First-principles data

| compound | symmetry | system | theory | remark | result | measured |
|---|---|---|---|---|---|---|
| Ta3Cr2VC6 | P3 | - | GGA-PBE | - | mass per unit volume 9.847 g/cc; average nearest-neighbor distance 2.023 angstrom; cell parameter a 5.116 angstrom; lattice constant c 5.727 angstrom; average bond length from V to its 3 closest atoms 2.091 angstrom; average bond length from Cr to its 3 closest atoms 1.967 angstrom | - |
| GaCuOS | P3m1 | (11-20) surface, 3.5-Å-thick slab | PBEsol+D3(BJ) | - | VBM depth below vacuum 5.22 eV | - |
| PtPdTe2 | R3m | - | GGA-PBE | - | cell parameter a 4.027 angstrom; lattice constant c 20.26 angstrom; mass per unit volume 9.746 g/cc; average nearest-neighbor distance 2.628 angstrom; minimum atomic pair distance r_min 2.624 angstrom | - |
| zinc blende indium phosphide | F-43m | - | PBE+D3(BJ) | - | atomic volume 25.8 Å^3/atom | volume 25.41 Å³/atom (diffraction) |
| Zr4C3N | Pm-3m | - | rSCAN | - | mean density of states in a window of roughly ±0.4 eV centred on E_F 0.185 states/eV per atom | - |
| TiZrSe4 | P2/m | 2D sheet, 1L | revPBE | - | calculated band-gap energy 0.00 eV | - |
| SnCdCl6 | - | neutral vacancy on the Sn sublattice (VSn) in a sheet, 32-atom simulation cell | GGA-PBE | - | total magnetization of the cell 2 μB; largest single-site spin moment (m_max) 0.161 μB | - |
| TiSi3O8 | Immm | - | GGA-PBEsol | - | average ε_∞ 4.583; zero-frequency electronic refractive index (directional average) 2.141 | - |
| NiPtCu4Fe2 | Amm2 | - | LDA | - | mean density of states in a window of roughly ±0.4 eV centred on E_F 0.845 states/eV per atom; spin polarisation of the electronic states near the Fermi level -62.16 %; largest single-site spin moment (m_max) 2.816 μB | - |
| AgBiO2 | C2/m | (010) surface, 8.8 Å film | LDA | - | electron affinity χ 3.76 eV | - |
| CdMgSe2 | R3m | (11-20) surface, 6.5-Å-thick slab | r²SCAN | - | VBM depth below vacuum 6.09 eV | - |
| HfSSe | - | neutral S vacancy in a sheet, 36-atom cell | LDA | doubtful | work function φ 5.04 eV | - |
| magnesium metagermanate | C2/m | - | GGA-PBEsol | - | lowest Γ-point phonon frequency excluding acoustic modes (imaginary reported as negative) 136.1 1/cm; average ε_∞ 3.686 | - |
| Sn3PtTe8 | P-3m1 | (10-10) surface, 11.1 Å film | GGA-PBE | - | mean density of states in a window of roughly ±0.2 eV centred on E_F 0.623 states/eV per atom | - |
| MgAs2O6 | C2/m | - | SCAN | - | m_h* (harmonic average over directions) 3.028 mₑ | - |
| Ag4CuAl5 | P-6m2 | - | PET-OMat-S (machine-learned potential) | - | modulus of rigidity (Hill average) 34.43 GPa; Hill-averaged Young's modulus 92.12 GPa; elastic tensor component C11 133.1 GPa; elastic tensor component C12 70.61 GPa; elastic tensor component C13 69.76 GPa; elastic tensor component C33 171.2 GPa | - |
| Bi2MnS4 | R-3m | - | rev-vdW-DF2 | - | cell parameter a 3.918 angstrom; lattice constant c 36.94 angstrom; mass per unit volume 6.097 g/cc; average nearest-neighbor distance 2.675 angstrom; average spacing between adjacent layers 12.31 angstrom | - |
| Ni2LaGe2 | I4/mmm | - | GGA-PBEsol | - | atomic volume 16.9 Å^3/atom | - |
| SnMgCS | R3m | - | GGA-PBEsol | - | atomic volume 20.1 Å^3/atom | - |
| Zn4TeSe2S | P-42m | - | r²SCAN | - | calculated band-gap energy 1.58 eV | - |
| Cs2HF | R-3m | - | HSE06@PBE | - | calculated direct gap E_g,dir 4.537 eV | - |
| SnSi3 | R3m | Sb substitutional on Si (SbSi) (next to 3 Si and 1 Sn), substituted fraction x = 1/21 | SCAN | doubtful: it includes the strain energy of another functional's geometry | substitution energy 0.60 eV | - |
| GeBi2Se2Te2 | R3m | - | rev-vdW-DF2 | - | cell parameter a 4.230 angstrom; lattice constant c 40.48 angstrom; mass per unit volume 7.177 g/cc; average nearest-neighbor distance 2.948 angstrom; average spacing between adjacent layers 13.49 angstrom | - |
| CaCdF4 | R-3m | (11-20) surface, 3.8 Å film | HSE06@PBE | - | calculated direct gap E_g,dir 6.600 eV | - |